ordered MoAs0.5P0.5 (space group No. 31) was studied in PET-MAD-S 1.6 (machine-learned potential) (remark: without LO-TO splitting), where its highest zone-center phonon frequency equals 385 cm⁻¹.
Within BEEF-vdW, the V-Co-Ni compound V10CoNi (space group No. 12) is found to have a volume of 12.9 Å³ per atom.
the La-In compound LaIn2 (space group No. 74) was studied in DFT (PBEsol), where its Drude plasma energy (mean over directions) equals 2.673 eV and its resistivity times mean free path, ρλ (mean over directions) equals 24.18 10⁻¹⁶ Ω m².
CuCdSn2Sb4 (copper cadmium tin antimonide) (space group No. 82) was studied in PET-OMat-S (machine-learned potential) (remark: without LO-TO splitting), where its highest zone-center phonon frequency equals 177 cm⁻¹.
Within SevenNet-0 (machine-learned potential), Zr2RhGe (space group P21/m) is found to have a volume of 19.0 Å³ per atom.
Cl (space group P21/c) (at 4.5 GPa) was studied in rVV10 (remark: without LO-TO splitting), where its highest zone-center phonon frequency equals 411 cm⁻¹. Experimentally, Cl (Cmce) at ambient pressure has a highest zone-centre phonon of 540 cm⁻¹ (15 K, Raman spectroscopy).
Within DFT (r2SCAN), LuSF (space group P4/nmm) (remark: without LO-TO splitting) is found to have a highest zone-center phonon frequency of 379 cm⁻¹.
Within PET-OMat-S (machine-learned potential), YTaGe (yttrium tantalum germanide) (space group No. 129) (remark: without LO-TO splitting) is found to have a highest zone-center phonon frequency of 198 cm⁻¹.